Q: What does HSE06 hybrid DFT give for double perovskite Ba₂ZnMoO₆?
A: The mean atomic volume is 13 Å^3/atom.

Task: estimate the DFT (PBEsol) result for intermetallic Co₂Cu₂Ni₃ [R3m].
Answer: mean atomic volume 11 Å^3/atom

Task: estimate the DFT (PBEsol) result for wolframite nickel tungstate (at 8 GPa).
Answer: mean atomic volume 10 Å^3/atom
Experiment gives NiWO4 (P2/c) at ambient pressure a volume of 10.65 Å³/atom (diffraction).

Q: What does Stillinger-Weber (force field) give for Cd₂HgSe₂Te [P3m1]?
A: The mean atomic volume is 30 Å^3/atom.